Computed values

compound, symmetry, lab value, theory, remark, result
chalcopyrite MgSiP2, -, "a = 5.72, c = 10.11 Å", rev-vdW-DF2, -, a 5.733 angstrom; c-axis length 10.216 angstrom
antifluorite Mg2Ge, Fm-3m, a = 6.39 Å, rev-vdW-DF2, -, a 6.382 angstrom
kagome CsTi3Bi5, -, -, BEEF-vdW, -, isotropic modulus of rigidity 13.4 GPa; Young's modulus (isotropic average) 33.5 GPa; Poisson's ratio of a randomly oriented polycrystal 0.250; single-crystal elastic constant C11 72.9 GPa; single-crystal elastic constant C12 30.0 GPa; single-crystal elastic constant C13 9.7 GPa
GdScO3, Pnma, -, HSE06, -, "calculated smallest direct band-gap energy Eg,dir 6.22 eV"
C16 Zr2Ni, "I4/mcm, #140", -, LDA, -, magnetic moment 0.00 μ_B/atom
Ca2InNbO6, P21/c, -, r2SCANh, -, calculated energy band gap 4.95 eV
ErCl3, C2/m, -, revTPSS, it relaxed far from the starting structure, a 6.872 angstrom; unit-cell parameter b 11.900 angstrom; c-axis length 7.731 angstrom; beta 106.79 degrees
GdVO4, "I41/amd, #141", -, r2SCANh, -, "calculated smallest direct band-gap energy Eg,dir 4.29 eV"
cotunnite (PbCl2), "Pnma, #62", "band gap 4.86 eV (probably a direct gap, at an unstated temperature, from optical spectra, on microcrystals embedded in NaCl)", HSE06, -, "calculated smallest direct band-gap energy Eg,dir 4.96 eV"
CeAl2, "Fd-3m, #227", "ordered moment 0.89 μB (for Ce, maximum value in modulated-moment structure)", r2SCAN+D3, -, Ce spin moment 0.91 μ_B
CsCdInTe3, "C2/c, #15", -, LDA, it relaxed far from the starting structure, a 12.392 angstrom; unit-cell parameter b 12.392 angstrom; c-axis length 23.734 angstrom; beta 96.14 degrees
rhombohedral KIO3, -, "KIO3 (P1): static permittivity 10 (293 K, at 100 kHz)", r2SCAN, -, static dielectric constant κ 9.3
BaNd2ZnO5, "I4/mcm, #140", -, PBEsol, -, ion-clamped dielectric constant 4.89
pyrite-type NiS2, -, a = 5.67 Å (pyrite type), r2SCAN+rVV10, -, a 5.669 angstrom
BaSn2S5, "Pccn, #56", "volume 25.21 Å³/atom (293 K, diffraction)", vdW-DF-cx, -, volume per atom 24.8 Å^3/atom
B1 RbCl, -, a = 6.56 Å (NaCl type (B1)), vdW-DF2, -, a 6.675 angstrom
PbAlO(BO3), Pnma, volume 11.33 Å³/atom (diffraction), "PBEsol, at 300 K with vibrations, on the crystal relaxed again in that", -, volume per atom 11.7 Å^3/atom
EuCdGeSe4, "Ama2, #40", "a = 10.752, b = 10.627, c = 6.674 Å (293 K, X-ray diffraction, on the paper's own axes)", rVV10, -, a 10.761 angstrom; unit-cell parameter b 10.641 angstrom; c-axis length 6.810 angstrom
AuCl3, "P21/c, #14", "a = 6.57, b = 11.04, c = 6.44 Å (X-ray cell quoted from Acta Cryst. 11, on the paper's own axes)", LAK, -, a 6.491 angstrom; unit-cell parameter b 11.024 angstrom; c-axis length 6.635 angstrom; beta 114.82 degrees
scheelite-type BaWO4, -, bulk modulus 57 GPa, r2SCANh, -, bulk elastic modulus 63 GPa
cubic Laves phase YAl2, -, C11 171 GPa, optB86b-vdW, -, isotropic modulus of rigidity 63.2 GPa; Young's modulus (isotropic average) 151 GPa; Poisson's ratio of a randomly oriented polycrystal 0.196; single-crystal elastic constant C11 178 GPa; single-crystal elastic constant C12 35.4 GPa; single-crystal elastic constant C13 35.4 GPa
chromite (FeCr2O4), -, "C44 116.7 GPa (chromite, single crystal, 298 K)", PBE, -, single-crystal elastic constant C33 238 GPa; single-crystal elastic constant C44 72.8 GPa; single-crystal elastic constant C66 72.8 GPa
Ni2In-type MnPtGa, -, -, r2SCAN+D3, -, ΔHf -0.66 eV atom⁻¹
rhombohedral TiF3, -, -, optB88-vdW, -, Ti spin moment 0.72 μ_B